Simulation summary

compound & space group & case & measured & method & remark & result \\
\hline
Ni$_2$Au$_3$CuSn$_6$ & P$\bar{3}$1c & at 8 gigapascals & - & r2SCAN & - & lattice constant a 7.030 Å; lattice constant c 10.44 Å; density ρ 11.03 g cm⁻³; mean nearest-neighbour distance 2.577 Å; minimum first-shell distance around Sn 2.572 Å; d$_{max}$ from Sn to its first coordination shell 2.799 Å \\
In$_2$Si$_2$O$_7$ & C2/m & - & volume = 11.89 Å³/atom (300 K, diffraction) & SevenNet-l3i5 (machine-learned potential) & - & volume 12.4 Å³ per atom \\
CsKInBi & R3m & at 1.5 GPa & - & PBEsol & - & volume 38.4 Å³ per atom \\
Ba$_2$UNiO$_6$ & Fm$\bar{3}$m & - & - & PBEsol+U & - & largest local magnetic moment (spin contribution) 1.436 Bohr magnetons \\
Si$_3$GeC$_4$ & Amm2 & - & - & HSE06 & - & d$_{max}$ from C to its first coordination shell 1.990 Å \\
Mg$_4$Pt$_2$GaPb & P$\bar{6}$m2 & - & - & r2SCAN & doubtful: two programs disagree under PBEsol & real refractive index (193 nm) 1.359 \\
ZnTe & P6$_4$22 & -3% isotropic strain within the (10$\bar{1}$0) plane & unstrained ZnTe (cubic, F-43m): band gap = 2.26 eV (300 K) & GW (G0W0 from HSE06) & - & calculated lowest direct bandgap 1.461 eV \\
Cd$_3$ZnS$_4$ & P$\bar{4}$3m & - & - & PBEsol & doubtful & average high-frequency dielectric constant 6.369; mean long-wavelength refractive index 2.524 \\